DFT results

trigonal ordered Ge0.125Si0.875O2 [#152]
functional: HSE06 hybrid DFT
high-frequency relative permittivity: 2.35
lowest Γ-point optical vibrational wavenumber: 46 cm^-1
wavenumber of the highest vibrational mode at the Brillouin zone center with TO–LO splitting: 1238 cm^-1

FeAlF5 [Immm]
functional: HSE06, on the structure from r2SCAN+U
high-frequency relative permittivity: 2.07

orthorhombic Ag2Cr3Hf4Si3O24 [#30]
functional: r2SCAN meta-GGA
high-frequency relative permittivity: 3.58
min. optical phonon freq.: 27 cm^-1
wavenumber of the highest vibrational mode at the Brillouin zone center with TO–LO splitting: 1124 cm^-1
maximum principal refractive index n_max: 1.97
largest principal value of Z*(Hf): 6.76 e

rutile GeO2 [P42/mnm]
functional: B3LYP
high-frequency relative permittivity: 3.94
lowest Γ-point optical vibrational wavenumber: 177 cm^-1
wavenumber of the highest vibrational mode at the Brillouin zone center with TO–LO splitting: 835 cm^-1
experiment: electronic permittivity = 4.1 (in the basal plane)